[r2SCAN meta-GGA] V₃Co₅ in Cmmm: permittivity at 633 nm (ε1) = 11, permittivity at 633 nm (ε2) = 38
[r2SCAN meta-GGA] Tl₂Zn₃TcF₁₂ in R3̄m: energy above hull = 46 meV/atom, cohesive energy = 3.83 eV/atom, density = 5.36 g/cm³, formation energy with spin-orbit coupling = -2.394 eV/atom
[r2SCAN meta-GGA] Ca₇La₄Ge₆ in C2/m: volume = 29.4 Å³ per atom
[r²SCAN+U+rVV10] Ni(NH₃)₂C₂O₄ in C2/c: volume = 9.9 Å³ per atom [experimental value: volume = 10.17 Å³/atom (293 K, diffraction)]